Calculated properties

* Hf₂CSe MAX phase, (112̄0) slab, film thickness 6.8 Å: r2SCAN meta-GGA density of states within about 0.2 eV of the Fermi level 0.572 states/eV per atom
* Cs₂CdAsH (P2₁/m), (010) slab, film thickness 6.7 Å: DFT-LDA electron affinity 1.86 eV
* In2GaAs2Sb (P-3m1): PET-OMat-S (machine-learned potential) bulk modulus 55 GPa
* Ca4Pd2N (I4/mmm), F substituting for N, 1 in 5: HSE06 hybrid DFT density of states within about 0.4 eV of the Fermi level 0.395 states/eV per atom
* TaMo2CrN2 (P4mm), O substituting for N (next to 4 Cr, 1 Mo and 1 Ta), 1 in 8: r2SCAN meta-GGA substitution energy -1.72 eV
* AgCuIn₂S₄ (I4̄2m): HSE06 hybrid DFT (remark: doubtful: it includes the strain energy of another functional's geometry) formation energy -0.58 eV/atom
* ZrPtSSe₃ (Cm), atomically thin sheet, 2-layer-thick film: HSE06+D3 calculated smallest direct gap 1.209 eV, hole mass (harmonic mean over directions) 0.449 m_e
* infinite-layer CaCuO₂, Mg_Cu, Mg doping level: 25%: HSE06 hybrid DFT density of states within about 0.4 eV of the Fermi level 0.132 states/eV per atom
* Ti₂Ir₂Co₂GaAl (P4̄m2): r2SCAN meta-GGA density of states within about 0.4 eV of the Fermi level 0.297 states/eV per atom, spin polarisation near the Fermi level 94.03 %, largest spin moment on one atom 1.249 μB
* Al₅InGa₂Te₄Se₄ (Pm): PET-MAD-S 1.6+D3(BJ) (machine-learned potential) shear modulus (Hill average) 16.76 GPa, Young's modulus (Hill average) 41.66 GPa, highest zone-centre vibration of the computed cell 434.6 cm⁻¹, energy of mixing from In3GaTe2Se2 and Al3GaTe2Se2 in the R3m structure 0.683 meV/atom, Poisson's ratio (Hill average) 0.242
* GeSiN₂O (Pc), Cl_O (next to 1 Ge and 1 Si), 1 in every 8 substituted: DFT (PBEsol) (remark: doubtful: two programs disagree under PBEsol) substitution energy 4.45 eV
* germanium disulphide (GeS₂) (Pc), B_Ge (site 5 of 6), 1 in every 12 substituted: DFT-LDA (remark: doubtful: it includes the strain energy of another functional's geometry) substitution energy 0.83 eV
* MgScS2 (R-3m), (11-20) surface, 10.8 Å film: r2SCAN meta-GGA mean distance to the nearest neighbour 2.537 Å, distance between the film's outermost nuclei 9.160 Å, shortest distance between two atoms 2.501 Å
* Co3Si (Pmmn), (100) surface, 5.9 Å film: HSEsol density of states within about 0.2 eV of the Fermi level 0.236 states/eV per atom, spin polarisation near the Fermi level 20.62 %, largest spin moment on one atom 1.992 μB
* Sr₄MoWO₈ (Cmmm): MS2 (remark: doubtful: it includes the strain energy of another functional's geometry) energy of mixing from Sr2MoO4 and Sr2WO4 in the I4/mmm structure -28.55 meV/atom
* ScPdSi (P31m): BEEF-vdW density of states within about 0.4 eV of the Fermi level 0.551 states/eV per atom
* Mo12PtSi3 (Pmmm), neutral Mo vacancy (site 4 of 5), 32-atom cell: DFT (PBEsol) density of states within about 0.4 eV of the Fermi level 0.628 states/eV per atom
* Hf2Ti3Al2C3 (R3m), N substituting for C (next to 6 Hf), 1 in 12: r2SCAN meta-GGA (remark: doubtful) substitution energy -1.97 eV
* K₂Mn₃S₄ (P2/c): DFT (PBEsol) (remark: not the ground state) largest spin moment on one atom 4.213 μB
* half-Heusler TaIrGe, (110) slab, film thickness 6.3 Å: HSE06 hybrid DFT calculated band gap 0.00 eV; vs lab value: bulk TaIrGe (cubic half-Heusler (LiAlSi-type), F-43m): band gap 1.64 eV (ceramic, 300 K, UV-vis diffuse reflectance)
* copper germanium telluride (Cu₂GeTe₃) (Cm), Ir_Ge, 1 in every 5 substituted: r2SCAN+SOC density of states within about 0.4 eV of the Fermi level 0.277 states/eV per atom
* HfV₃Al₂C₂ (P3m1): SOGGA11 density of states within about 0.4 eV of the Fermi level 0.596 states/eV per atom
* Ga₄GeSb₂Te (I4̄2m), In_Ga, 1 in every 16 substituted: optB88-vdW calculated gap between filled and empty levels 0.000 eV
* TiIrCuAl (F4̄3m), (110) slab, film thickness 6.4 Å: PET-OMAD-S (machine-learned potential) surface energy 1.84 J/m2